Calculated properties

Crystal	Symmetry	experimental value	Method	Mean atomic volume [Å3/atom]
Ta	Im-3m	volume 18.06 Å³/atom (diffraction)	revTPSS	17.7